Simulation summary

Compound; Symmetry; Case; Functional; Result; lab value
chalcopyrite GaCuS2; #122; -; PBEsol, under hydrostatic pressure; bulk modulus 88 GPa; bulk modulus 94 GPa (chalcopyrite)
Heusler MnFe2Si; -; -; rVV10; "spin moment of Fe 0.60 μB; spin moment of Mn 2.36 μB"; ordered moment 2.3 μB (L2_1 full Heusler, for Mn, neutron diffraction)
Rb4GeP4S12; #15; -; revPBE+D3; formation energy -0.72 eV/atom; -
rock salt VN; #225; -; DFT (PBEsol); "isotropic shear modulus 171 GPa; isotropic Young's modulus 440 GPa; isotropic Poisson's ratio 0.288; elastic constant C11 683 GPa; elastic constant C12 178 GPa; elastic constant C13 178 GPa"; "shear modulus 142 GPa (NaCl type), Young's modulus 357 GPa (NaCl type); VN (Fm-3m): Poisson's ratio 0.256 (film, VRH average of measured elastic constants), C12 135 GPa (film, line-focus acoustic microscopy); VN (cubic, Fm-3m): C11 537 GPa (epitaxial single-crystal film on MgO(001), 2.6 um thick, SAW velocity directional variation)"
D-type Er2S3; -; -; MS2; formation energy -2.21 eV/atom; -
EuZn2P2; P-3m1; -; r²SCAN0; formation energy -0.90 eV/atom; -
Fe3Al2Si4 (iron aluminum silicide); #63; -; revPBE; volume 12.7 Å³/atom; volume 12.81 Å³/atom (293 K, diffraction)
B2 ZnTm; -; -; PBE+D3; lattice constant a 3.470 Å; a = 3.515 Å (CsCl type, X-ray powder diffraction)
hexagonal CdS; -; structure relaxed with r2SCAN+rVV10; G0W0@r²SCAN; calculated band gap 2.56 eV; band gap 2.4 eV (bulk)
dhcp La; #194; -; revTPSS; spin moment of La 0.00 μB; -
BiAgP2Se6; #148; -; PBE+D3; formation energy -0.17 eV/atom; -
LaNi12B6 (lanthanum nickel boride); #36; -; r²SCANh; net magnetic moment 0.02 μB/atom; -